When cubic indium nitride (+2% axial strain along [110] at fixed cross-section) is calculated with HSEsol, the calculated minimum direct band gap is 0.299 eV. When unstrained InN (zincblende, F-43m) is measured, the band gap is 0.61 eV (direct). We ran HSE on In3P2As (space group C222, no. 21) and found that its calculated minimum direct band gap is 1.011 eV. When Ta3NaRb2O9 (space group P-3m1, no. 164) (lattice fixed to that of K2NaTa3O9) is calculated with DD-r2SCANH, the calculated minimum direct band gap is 4.440 eV. When PbLi2GeS4 (space group I-42m, no. 121) (lattice fixed to that of Li2PbGeSe4) is calculated with HSE, the calculated minimum direct band gap is 3.001 eV. When K2NiF4-type rubidium tetrafluorozincate is calculated with WC, the calculated minimum direct band gap is 5.473 eV. When Sb2S3 (antimony trisulfide) (space group P2_1/c, no. 14) (+1.6% biaxial (010) strain at constant perpendicular cell length) is calculated with HSE06+D3(BJ), the calculated minimum direct band gap is 2.453 eV. When unstrained Sb2S3 (Pnma) is measured, the smallest direct gap is 1.72 eV (single crystal, direct, optical absorption). We ran r²SCAN on W2InLuO8 (space group P-3m1, no. 164) (lattice fixed to that of ScInW2O8) and found that its calculated minimum direct band gap is 3.776 eV. When SnZnSeTe (space group P63mc) is calculated with HSE, the calculated minimum direct band gap is 1.304 eV. When Zn4S2SeTe (space group Pm, no. 6) (uniaxially strained by +1.6% along [100]) is calculated with r²SCAN, the calculated minimum direct band gap is 1.367 eV. We ran DD-RSH-CAM on NbS2F2 (space group P-1, no. 2) and found that its calculated minimum direct band gap is 3.626 eV. When Hg2GeTe4 (space group I-4, no. 82) is calculated with HSE, the calculated minimum direct band gap is 0.834 eV. Measurements on it find a band gap of 0.4 eV (polycrystal, Goldsmid-Sharp estimate from the measured Seebeck maximum). We ran M06-SX on BiSb3P4S4 (space group P1, no. 1) and found that its calculated minimum direct band gap is 2.022 eV. We ran LDA on Ga3InTe2Se2 (space group R3m, no. 160) (remark: doubtful: the gap is so narrow that the bands may be crossed or inverted) and found that its calculated minimum direct band gap is 0.086 eV. When Sr2LiNa3O4 (space group Cm, no. 8) is calculated with TASK, the calculated minimum direct band gap is 5.361 eV. We ran vdW-DF-C09 on AlInMgO4 (space group R3m, no. 160) (uniaxially strained by -1% along [0001]) and found that its calculated minimum direct band gap is 2.826 eV. When chalcopyrite CuInSe2 (space group I-42d) (at 1 GPa) is calculated with r2SCANh, the calculated minimum direct band gap is 0.673 eV. As measured, CuInSe2 (chalcopyrite, I-42d) at ambient pressure has a band gap of 1.0 eV (298 K).